hybrid DFT (HSE06) predicts that CuZn2AlTe4 (I-4) has a computed lowest direct bandgap of 2.10 eV.
hybrid DFT (HSE06) gives TmAgW2O8 (I-4) (remark: 4f levels left out) a computed lowest direct bandgap of 4.08 eV.
hybrid DFT (HSE06) predicts that Tl₂PtCl₆ (#225) has a computed lowest direct bandgap of 2.60 eV and a computed band-gap energy (incl. SOC) of 2.56 eV.
hybrid DFT (HSE06) predicts that ZnAl2Se2S2 (C2) has a computed lowest direct bandgap of 3.61 eV.
hybrid DFT (HSE06) gives CaMg5O6 (C2/m) a computed lowest direct bandgap of 6.15 eV.
r2SCANh predicts that ZnIn2SnO6 (R3) has a computed lowest direct bandgap of 2.89 eV, a computed band-gap energy (incl. SOC) of 2.84 eV, a mass per unit volume of 7.09 g/cm³ and a ΔE vs. competing phases of 41 meV/atom.
hybrid DFT (HSE06) predicts that fluorite CdF₂ has a computed lowest direct bandgap of 5.80 eV. Experiment gives it a smallest direct gap of 8.4 eV.
hybrid DFT (HSE06) gives AgCuCdSiS₄ (#82) a computed lowest direct bandgap of 2.13 eV.
hybrid DFT (HSE06) gives CaY₄Si₃O₁₃ (#173) a computed lowest direct bandgap of 6.44 eV and a computed band-gap energy (incl. SOC) of 6.44 eV.
hybrid DFT (HSE06) gives Tm₂MoO₆ (#15) (remark: 4f levels left out) a computed lowest direct bandgap of 3.54 eV.
hybrid DFT (HSE06) predicts that monoclinic Cu₂GeS₃ has a computed lowest direct bandgap of 1.20 eV. In the lab, it shows a band gap of 1.59 eV (exciton photoluminescence).
hybrid DFT (HSE06) gives GeSeS (#24) a computed lowest direct bandgap of 2.90 eV.
hybrid DFT (HSE06) predicts that N (P42/mnm) has a computed lowest direct bandgap of 9.39 eV. Experimentally, N2 (Pa-3) has an optical gap of 8.5 eV (film, 6 K, VUV absorption).
hybrid DFT (HSE06) predicts that NbS2Cl2 (C2/m) has a computed lowest direct bandgap of 2.40 eV.
r2SCAN+U gives CoSb2O6 (P42/mnm) a computed lowest direct bandgap of 1.18 eV and a computed band-gap energy (incl. SOC) of 1.18 eV. Experiment gives it an optical gap of 1.82 eV (powder, UV-visible spectroscopy).
hybrid DFT (HSE06) predicts that B1 MnO has a computed lowest direct bandgap of 3.70 eV.